First-principles data

[r²SCAN] ScNb2O6 (scandium niobium oxide) in P21/c, No. 14: net moment = 0.00 μB per atom
[HSE06] CaCrTeO6 in P-31c, No. 163: theoretical least direct gap = 2.84 eV, theoretical band gap with spin-orbit coupling = 2.78 eV
[r²SCAN] Cu2CdGeTe2Se2 in C2, No. 5: bulk modulus = 57 GPa
[r²SCAN] HfSi2O6 in C2/c: density = 4.82 g/cm³, energy above competing phases = 50 meV/atom, cohesive energy = 6.90 eV/atom
[HSE06] NaZn2GaTe4 (sodium zinc gallium telluride) in I-42m, No. 121: energy of formation = -0.62 eV per atom
[r²SCAN] AlB2-type zirconium boride: bulk modulus = 243 GPa [observed: bulk modulus = 240.1 GPa (single crystal, 300 K, rectangular parallelepiped resonance)]
[r2SCAN+rVV10] Zn3BeTe4 in I-42m, temperature: 300: lattice thermal conductivity in its best direction at 300 K by the Boltzmann equation in r2SCAN = 16.30 W/(m K), mean lattice thermal conductivity with one isotope of each element at 300 K by the Boltzmann equation in r2SCAN = 16.64 W/(m K), share of the heat-carrying phonons' scattering that is by four-phonon collisions at 300 K by the Boltzmann equation in r2SCAN = 14.0 %, free path beyond which half of the heat is carried at 300 K by the Boltzmann equation in r2SCAN = 359.6 nm, lattice thermal conductivity along a at 300 K by the Boltzmann equation in r2SCAN = 16.30 W/(m K), lattice thermal conductivity along b at 300 K by the Boltzmann equation in r2SCAN = 16.30 W/(m K)
[r²SCAN] Ti-Pt compound Ti2Pt3 in Cmcm, No. 63: spin polarisation of the current, negative for the minority spin = 0.00 %, lowest plasma frequency of any direction = 3.01 eV, highest plasma frequency of any direction = 3.77 eV, resistivity times mean free path = 16.0 10⁻¹⁶ Ω m², resistivity times mean free path, along the best axis = 13.2 10⁻¹⁶ Ω m², resistivity times mean free path, along the worst axis = 19.7 10⁻¹⁶ Ω m²
[r2SCAN+rVV10] Th2N2S in P-3m1: volume = 19.2 Å³ per atom
[r2SCAN+rVV10, without spin-orbit coupling, over all directions] diindium trisulfide (In2S3) in R-3c, No. 167: mean electron mass = 0.11 electron masses
[r2SCAN+rVV10] calcite-type indium(III) borate (10-14) surface: surface energy = 1.11 J/m²
[r²SCAN] manganese thiochromite (MnCr2S4) in C2/m, No. 12, (100) slab: surface energy = 0.95 J/m²
[r2SCAN, from the Fermi surface] Ti-Cu-Ga compound Ti5CuGa3 in P63/mcm, No. 193: mean plasma frequency = 2.19 eV
[r2SCAN with the coupling to phonons] KBa2Nb3O9 (potassium barium niobium oxide) in P-3m1, No. 164: Sommerfeld coefficient γ in r2SCAN, with any correction for spin-orbit coupling = 8.44 mJ/(mol K²)
[r²SCAN] strontium hexagallate (SrGa12O19) in P63mc, No. 186, (10-11) slab (remark: may be polar): surface energy = 1.94 J/m²
[r2SCAN+rVV10] Ba-Cd-Bi compound BaCdBi2 in I4/mmm, No. 139: shear modulus = 24 GPa, Young's modulus = 58 GPa
[r²SCAN] tausonite (strontium titanium trioxide), (100) slab: ionization potential = 4.22 eV [observed: SrTiO3 (cubic perovskite, Pm-3m): ionisation energy = 7.5 eV ((001) face, photoelectron spectroscopy)]
[HSE06] K2CuBr3 (potassium copper bromide) in Pnma, No. 62: theoretical band gap = 3.55 eV
[r²SCAN] orthorhombic lanthanum titanium trioxide: density = 6.27 g/cm³, energy above competing phases = -18 meV/atom, cohesive energy = 6.95 eV/atom, states at Fermi level = 0.09 per eV per atom
[r2SCAN+rVV10] SnS2 in Fd-3m, (111) surface: ionization potential = 6.01 eV [observed: SnS2 (P-3m1): ionisation energy = 6.54 eV]
[r2SCAN+rVV10] AuTh4Se3 (gold thorium selenide) in I4/mmm, No. 139: net moment = 0.00 μB per atom
[HSE06] Ba4Hf3O10 (barium hafnium oxide) in I4/mmm, No. 139, temperature: 300: lattice thermal conductivity in its best direction at 300 K by the Boltzmann equation in HSE06 = 4.60 W/(m K), mean lattice thermal conductivity with one isotope of each element at 300 K by the Boltzmann equation in HSE06 = 3.89 W/(m K), share of the heat-carrying phonons' scattering that is by four-phonon collisions at 300 K by the Boltzmann equation in HSE06 = 18.2 %, free path beyond which half of the heat is carried at 300 K by the Boltzmann equation in HSE06 = 8.9 nm, lattice thermal conductivity along a at 300 K by the Boltzmann equation in HSE06 = 4.60 W/(m K), lattice thermal conductivity along b at 300 K by the Boltzmann equation in HSE06 = 4.60 W/(m K)
[r2SCAN+rVV10] LiBe2GaSe4 (lithium beryllium gallium selenide) in I-42m, No. 121: shear modulus = 34 GPa, Young's modulus = 87 GPa
[Boltzmann equation in r2SCAN] LaCuAsO in P4/nmm, No. 129: share of the lattice thermal conductivity that is tunnelling between modes at 300 K by the Boltzmann equation in r2SCAN = 2.83 %, mean width of the phonons, as a share of their frequency, in r2SCAN at 300 K = 2.9 %